First-principles data

## Ga2GeSe [I-42d], at 6 GPa
DFT (PBEsol) results
remark: without LO-TO splitting
highest optical phonon frequency at Γ: 317 1/cm

## MgAg2Al2 [C2/m], (001) plane strained biaxially by +1.2%
DFT (PBEsol) results
remark: without LO-TO splitting
highest optical phonon frequency at Γ: 327 1/cm

## CIN [R3m], at 3 GPa
rVV10 results
remark: without LO-TO splitting
highest optical phonon frequency at Γ: 2146 1/cm
expt.: CIN (R3m) at ambient pressure: highest zone-centre phonon 2172 cm⁻¹ (78 K, Raman)

## Ga5P3As2 [I-4m2]
r2SCAN meta-GGA results
remark: without LO-TO splitting
highest optical phonon frequency at Γ: 378 1/cm

## calcium magnesium silicide [P4/nmm]
PET-OMAD-S (machine-learned potential) results
remark: without LO-TO splitting
highest optical phonon frequency at Γ: 310 1/cm

## Mg3GaO [Pm-3m]
HISS results
remark: without LO-TO splitting
highest optical phonon frequency at Γ: 385 1/cm

## TiRhCo2 [I4/mmm], at 4.5 GPa
HISS results
remark: without LO-TO splitting
highest optical phonon frequency at Γ: 283 1/cm

## SrThCl6 [R-3], [11-20]–[0001] shear strain: +0.75%
r2SCAN meta-GGA results
remark: without LO-TO splitting
highest optical phonon frequency at Γ: 302 1/cm

## BeHg2Zn2Te5 [R3m]
PET-MAD-S 1.6 (machine-learned potential) results
remark: without LO-TO splitting
highest optical phonon frequency at Γ: 465 1/cm

## RbYSnBr6 [P312], in the RbScSnBr6 lattice
DFT (PBEsol) results
remark: without LO-TO splitting
highest optical phonon frequency at Γ: 204 1/cm

## zinc blende beryllium selenide
DFT (PBEsol) results
remark: without LO-TO splitting
highest optical phonon frequency at Γ: 512 1/cm
expt.: BeSe (F-43m): highest zone-centre phonon 501 cm⁻¹ (film, Raman scattering)

## Ca2Pd4SiGeAs2 [Amm2]
SevenNet-0 (machine-learned potential) results
remark: without LO-TO splitting
highest optical phonon frequency at Γ: 317 1/cm

## CrVO4-type InPO4 [Cmcm]
r2SCAN meta-GGA results
remark: without LO-TO splitting
highest optical phonon frequency at Γ: 1153 1/cm

## InScO3 [Imma], in the YScO3 lattice
r2SCAN meta-GGA results
remark: without LO-TO splitting
highest optical phonon frequency at Γ: 656 1/cm

## CdPb3Sn2Te6 [Pm], at 3 GPa
DFT (PBEsol) results
remark: without LO-TO splitting
highest optical phonon frequency at Γ: 139 1/cm

## platinum silicide [Pm-3m]
DFT-LDA results
remark: without LO-TO splitting
highest optical phonon frequency at Γ: 110 1/cm

## hexagonal tungsten disilicide [P6_222], uniaxial strain ∥ [11-20]: +1.6%
PET-MAD-S 1.6 (machine-learned potential) results
remark: without LO-TO splitting
highest optical phonon frequency at Γ: 433 1/cm
expt.: WSi2 (I4/mmm): highest zone-centre phonon 450 cm⁻¹ (film, Raman scattering)

## pyrochlore lutetium hafnate
r2SCAN meta-GGA results
remark: without LO-TO splitting
highest optical phonon frequency at Γ: 811 1/cm

## ZrNb4 [C2/m]
HSE06 hybrid DFT results
remark: without LO-TO splitting
highest optical phonon frequency at Γ: 167 1/cm

## alpha-nickel(II) sulfide [P6_3/mmc]
PET-OMat-S (machine-learned potential) results
remark: without LO-TO splitting
highest optical phonon frequency at Γ: 244 1/cm
expt.: NiS (R3m): highest zone-centre phonon 370 cm⁻¹ (Raman)

## MoPt [Pmma], +1.2% shear strain between [010] and [001]
r2SCAN meta-GGA results
remark: without LO-TO splitting
highest optical phonon frequency at Γ: 223 1/cm

## BaPdAgGa [R3m]
HSE06 hybrid DFT results
remark: without LO-TO splitting
highest optical phonon frequency at Γ: 165 1/cm

## Mg4TeSe3 [Pm-3m]
PET-OMat-S (machine-learned potential) results
remark: without LO-TO splitting
highest optical phonon frequency at Γ: 262 1/cm

## PbSn5Se6 [C2/m]
PET-OMat-S (machine-learned potential) results
remark: without LO-TO splitting
highest optical phonon frequency at Γ: 134 1/cm